Simulation summary

DFT-HSE06 gives monoclinic La2CrO6 in C2/c, #15 a calculated smallest direct gap of 3.30 eV. In experiments on La2CrO6 (C2/c), the band gap is 2.39 eV (powder, diffuse reflectance absorption edge).

DFT-r2SCAN predicts that hexagonal WMo2C3 in P63/mmc, #194 has a shear modulus G of 197 GPa and a tensile modulus of 499 GPa.

HSE06+D3 gives monoclinic Cd5(SH)2S3Br2 in P21/m, #11 a cell volume per atom of 23.9 Å3/atom.

DFT-r2SCAN gives tetragonal SrCu9Al4(310) surface in I4/mcm, #140 a surface energy γ of 1.49 J/m^2.

DFT-HSE06 predicts that rhombohedral Sr2La2O5 in R-3m, #166 has a calculated E_gap of 4.86 eV.

DFT-r2SCAN gives the (31-2) surface of Pd6AuAl in C2/m (remark: on (31−2), nearest to Al and Pd) an Ea(H2O(g) dissociative adsorption, r2SCAN) of 0.00 eV, a dissociation barrier of adsorbed H2O (r2SCAN) of 0.51 eV, a r2SCAN transition-state energy for H2O dissociation of 0 eV and a r2SCAN dissociative adsorption energy of H2O (adjacent fragments) of -0.89 eV.

DFT-HSE06 predicts that monoclinic LiHgZn3InS6 in C2, #5 has a calculated E_gap of 2.60 eV.

DD-r²SCANH with spin-orbit coupling gives Ba3Ge2Si2Te in P21/m a calculated E_gap of 1.96 eV.

r²SCAN+U gives Ba24Co7O36(CO4) in P-4m2 a K0 of 78 GPa.

PBE0 predicts that triclinic Ca16BiSi7O31F in P1, #1 has a calculated E_gap of 5.49 eV.

DFT-HSE06 gives orthorhombic Sr2Bi3O6 in Imm2, #44 an E_form of -1.75 eV atom⁻¹.

DFT-HSE06 gives rhombohedral PbMgO3 in R-3, #148 a calculated E_gap of 2.40 eV.

DFT-r2SCAN predicts that trigonal ReTc3O in P-3m1, #164 has a cell volume per atom of 13.5 Å3/atom.

DFT-r2SCAN predicts that tetragonal Cu15Sb4SiTe20(211) surface in I-4, #82 (slab: large) has a DFT-r2SCAN H2O adsorption energy of -0.51 eV, a DFT-r2SCAN NH3 adsorption energy of -0.81 eV and a r²SCAN relative adsorption energy ΔΔE_ads(H2O − NH3) of 0.30 eV.

DFT-r2SCAN predicts that orthorhombic W16Mo15Ru in Immm, #71 has an E_form of 0.02 eV atom⁻¹.

r²SCAN+rVV10 predicts that orthorhombic Rb2Ba4Sr2Ti7O20Cl2 in Fmm2, #42 has a calculated E_gap of 2.50 eV.

DFT-HSE06 predicts that monoclinic NiPS3 (nickel phosphorus trisulfide) in C2/m, #12 has a calculated smallest direct gap of 3.00 eV. Experimentally, NiPS3 (C2/m) has an optical gap of 1.8 eV (roughly, the onset of absorption above weak d–d peaks, between 10 and 400 K, by spectroscopic ellipsometry, on a single crystal).

DFT-r2SCAN gives Mg3Ga2P4 in P-42m an E_form of -0.47 eV atom⁻¹.

DFT-r2SCAN gives monoclinic Cd2Zn2PSeSBr in Pc, #7 a cell volume per atom of 25.0 Å3/atom.

DFT-HSE06 gives LiCrSiO4 in Pnma an E_form of -2.58 eV atom⁻¹.

DFT-r2SCAN predicts that MgAl2O4 in P4122 has a shear modulus G of 132 GPa and a tensile modulus of 328 GPa. As measured, MgAl2O4 (Fd-3m) has a shear modulus of 108.2 GPa (300 K, isotropic average from single-crystal moduli). As measured, MgAl2O4 (spinel, Fd-3m) has a Young's modulus of 237.9 GPa (ceramic, about 5% porosity).

DFT-r2SCAN gives trigonal LiMgAlO3 in P3112, #151 a crystal density of 3.55 g/cc, an energy relative to the most stable decomposition products of 53 meV/atom and a cohesion energy of 5.48 eV atom⁻¹.

DFT-r2SCAN gives monoclinic K3SrCaY3Mn4O16 in P21/m, #11 a total magnetic moment per atom of 0.00 μ_B/atom.

DFT-r2SCAN gives monoclinic BiScO4(101) surface in P2/c, #13 an E_vac − E_VBM of 6.00 eV.

r²SCAN+U predicts that Cs8Cr3TeO16 in Pm has a cell volume per atom of 21.9 Å3/atom.

DFT-r2SCAN predicts that Ba2CO4 in Pnma has a shear modulus G of 43 GPa and a tensile modulus of 112 GPa.

HSE06, as a correction to r²SCAN+rVV10 gives trigonal ordered Sn0.75Ge0.25S2(0001) surface in P-3m1, #164 an ionization potential from the HSE06 hybrid functional of 7.24 eV and an electron affinity (EA) from the HSE06 hybrid functional of 5.28 eV.

r²SCAN+rVV10 gives tetragonal LiInSe2 (lithium indium diselenide) in I41/amd, #141 a shear modulus G of 32 GPa and a tensile modulus of 79 GPa.

r²SCAN+rVV10 predicts that trigonal Ba6AgS5(0001) surface in P-3m1, #164 has a surface energy γ of 0.67 J/m^2.

DFT-r2SCAN gives TlB2C6 in P6/mmm an E_form of 0.14 eV atom⁻¹.

DFT-HSE06 predicts that rhombohedral ZrV(BO3)2 in R-3, #148 has a calculated smallest direct gap of 2.56 eV.

DFT-r2SCAN predicts that orthorhombic Ti15Ga5Sn4 in Cmcm, #63 has an E_form of -0.44 eV atom⁻¹.